DFT results

formula	space group	system	measured	theory	remark	result
InKS2	R-3m, No. 166	(0001) in-plane biaxial strain of +1.5%	-	HSE06@PBE	-	calculated smallest direct gap 3.033 eV
HfSiC2	P3m1, No. 156	-	-	HSE06@PBE	-	calculated band-gap energy 1.34 eV
ordered Si0.5Ge0.5	P3m1, No. 156	(0001) in-plane biaxial strain of -0.8%	Si0.5Ge0.5 (alloy, amorphous): optical gap 1.43 eV (film, hydrogenated a-Si,Ge:H, about 50 at.% Ge, magnetron sputtered, Tauc plot)	PBEsol0	-	calculated band-gap energy 1.50 eV
AlGa2InP4	P-4m2, No. 115	-	-	DFT (PBEsol)	-	volume per atom 21.4 Å^3/atom
KGeI2Br	P4/mmm, No. 123	-	-	DFT (PBEsol)	doubtful	volume per atom 36.5 Å^3/atom
LuAlO3 (LuAP)	R3c, No. 161	(0001) in-plane biaxial strain of +0.8%	-	PET-MAD-S 1.6 (machine-learned potential)	-	ΔE vs. the undeformed cell 1.936 meV/atom; mean biaxial stress (tension positive) 3.847 GPa
YAlO3 (yttrium orthoaluminate)	R-3c, No. 167	(0001) in-plane biaxial strain of +1.5%	unstrained YAlO3 (perovskite, Pnma): density 5.37 g/cm³ (single crystal)	DFT (PBEsol)	-	unit-cell edge length a 5.335 Å; unit cell dimension c 12.50 Å; mass density 5.297 g/cm^3; mean nearest-neighbour (NN) spacing 1.975 Å; d_min(Al–first shell) 1.906 Å; maximum first-shell bond length around aluminum 1.906 Å
SrCa2P2O8	R-3m, No. 166	uniaxial strain ∥ [0001]: +1.2%	-	DFT (r2SCAN)	-	average strain perpendicular to the loading direction -0.309 %
m-lithium zirconate	-	(001) in-plane biaxial strain of -1%	-	DFT (PBE)	-	electron effective mass m* 0.76 m₀
wurtzite CdSe	P63mc	-	a = 6.05 Å, density 5.66 g/cm³	DFT (PBE)	-	unit-cell edge length a 4.387 Å; unit cell dimension c 7.160 Å; mass density 5.325 g/cm^3; mean nearest-neighbour (NN) spacing 2.685 Å; d_min(Cd–first shell) 2.685 Å; maximum first-shell bond length around cadmium 2.691 Å
Zn2Ta	Fd-3m, No. 227	-	-	PET-MAD-S 1.6 (machine-learned potential)	-	volume per atom 14.5 Å^3/atom
Pt2PdSe3	Cmc21, No. 36	-	-	PET-MAD-S 1.6 (machine-learned potential)	-	lowest zone-center optical phonon frequency (negative if imaginary) 30.14 1/cm
AlGaIn2SbAs3	Cm, No. 8	uniaxial strain ∥ [100]: -1.5%	-	DFT (PBEsol)	-	unit-cell edge length a 13.88 Å; unit cell dimension b 4.243 Å; unit cell dimension c 7.362 Å; mass density 5.231 g/cm^3; mean nearest-neighbour (NN) spacing 2.538 Å; d_min(Al–first shell) 2.447 Å
h-boron nitride	-	at 3 GPa	BN (hexagonal (layered), P63/mmc): smallest direct gap 6.42 eV (film, 300 K, photocurrent excitation spectroscopy)	DFT (LDA)	-	calculated smallest direct gap 3.099 eV
LiInSeTe	I212121	-0.75% biaxial strain in the (001) plane	-	AM05	-	direction-averaged hole mass m_h (harmonic mean) 0.399 m₀; ΔE vs. the undeformed cell 0.345 meV/atom; mean biaxial stress (tension positive) -0.240 GPa
ordered Cd0.25Zn0.75Se	P3m1, No. 156	-	Cd0.25Zn0.75Se (alloy, F-43m): band gap 2.46 eV (film, 15 K, photoluminescence)	WC	-	calculated band-gap energy 0.74 eV